First-principles data

Cs₂CdBr in #63 was studied in optB88-vdW, where its near-Fermi-level density of states (DOS, window half-width ≈ 0.4 eV) equals 0.459 states/eV per atom.
BaK2HfSe3S in P1 was studied in MACE-MPA-0 (machine-learned potential), where its formation enthalpy equals -1.52 eV atom⁻¹.
BSiSbN₄ in #146 (using the BSiPN₄ cell parameters) was studied in HSE06 (remark: doubtful: two programs disagree under PBEsol), where its computed energy band gap equals 5.07 eV.
Within MACE-MPA-0 (machine-learned potential), NbGa in #63 (remark: without LO-TO splitting) is found to have a highest Γ-point phonon frequency of 244 cm-1.
Sc3Au2Zn in P4/mmm was studied in PBEsol, where its near-Fermi-level density of states (DOS, window half-width ≈ 0.2 eV) equals 0.798 states/eV per atom, its G_Hill equals 39.92 GPa, its VRH Young's modulus equals 106.0 GPa, its elastic stiffness coefficient c11 equals 134.5 GPa, its elastic stiffness coefficient c12 equals 88.73 GPa and its elastic stiffness coefficient c13 equals 89.04 GPa.
Within BEEF-vdW, ordered HfSn₀.₅Si₀.₅O₄ in #35 is found to have a formation enthalpy of -2.76 eV atom⁻¹.
Within PBEsol, KMg4PAs2 in P4/mmm is found to have a computed energy band gap of 1.06 eV.
Within rVV10, Mo₃S₃Se₂Te in #8 (+1.5% biaxial strain parallel to (001)) is found to have a volume per atom of 21.2 Å³ per atom.
Within PBEsol on HSE06 bands + spin-orbit coupling, ordered Cd₀.₅Zn₀.₅Te in #160 ([11̄00], [0001] shear strain component = +6.75%) is found to have an electron mobility (directional average, 300 K) of 1043 cm²/(V s) and a directionally averaged hole mobility at 300 K of 155.6 cm²/(V s).
Within MACE-MPA-0+D3(BJ) (machine-learned potential), NaFeO₆Cl in #149 (remark: doubtful: it relaxed to a cell whose proportions differ from the given one's by over 8%) is found to have a G_Hill of 27.97 GPa, a VRH Young's modulus of 72.61 GPa, an elastic stiffness coefficient c11 of 143.7 GPa, an elastic stiffness coefficient c12 of 78.93 GPa, an elastic stiffness coefficient c13 of 25.95 GPa and an elastic stiffness coefficient c33 of 63.05 GPa.
IrCu8 in I4/mmm (+1.5% uniaxial strain along [110]) was studied in PET-MAD-S 1.6 (machine-learned potential), where its lowest Γ-point phonon frequency excluding acoustic modes (imaginary reported as negative) equals 118.3 cm-1.
Within HSE06, InGaS2 in I4/mcm is found to have a computed energy band gap of 0.00 eV.
HfRuRhGa in F-43m (+3% biaxial strain in the (001) plane) was studied in LDA (VWN), where its near-Fermi-level density of states (DOS, window half-width ≈ 0.2 eV) equals 0.147 states/eV per atom.
Within HLE17, CoBi₂O₆ in #162 (uniaxial strain ε = +1.6% along [0001]) is found to have a near-Fermi-level density of states (DOS, window half-width ≈ 0.2 eV) of 0.172 states/eV per atom, a spin polarization near the Fermi level of -95.83 % and a largest atomic spin magnetic moment of 2.671 μB.
Na₃Li₃TePo₂ in #44 was studied in HSE06, where its computed energy band gap equals 2.52 eV.
Within MS1, ordered AlAs₀.₇₅Sb₀.₂₅ in #25 (remark: doubtful) is found to have a m_h* (harmonic average over directions) of 0.382 m₀.
Within PET-OMat-S (machine-learned potential), Na₃P (trisodium phosphide) in #191 is found to have a volume per atom of 31.1 Å³ per atom. Experimentally, Na3P (P63/mmc) has a volume of 23.32 Å³/atom (165 K, diffraction).
Within PBEsol, YScGa2N4 in P4/mmm is found to have an elastic stiffness coefficient c33 of 309.6 GPa, an elastic stiffness coefficient c44 of 125.1 GPa, a Hill-averaged Poisson ratio of 0.233, an aggregate compressional wave velocity V_P of 7.607 km s⁻¹, a polycrystalline shear wave velocity of 4.486 km s⁻¹ and an elastic-constant Debye temperature T_D of 656.3 K.
HfS (hafnium monosulfide) in #216 was studied in RPA@r2SCAN, where its total energy with respect to the P6̄m2 structure equals 904.1 meV/atom.
CdPb3Se3Te in R3m was studied in r²SCAN, where its volume per atom equals 32.7 Å³ per atom.
Within r²SCAN, ordered BaSe₀.₂₅S₀.₅Te₀.₂₅ in #47 is found to have a lowest Γ-point phonon frequency excluding acoustic modes (imaginary reported as negative) of 41.78 cm-1.
Within PBEsol, CsPt₂Se₃ in #166 is found to have a volume per atom of 28.0 Å³ per atom.
KAg3ZrSe4 in P-43m (+0.8% uniaxial strain along [110]) was studied in HISS, where its volume per atom equals 30.8 Å³ per atom.
Hf₂ZrSe₆ in #148 was studied in HSE06+D3(BJ), where its computed energy band gap equals 0.71 eV.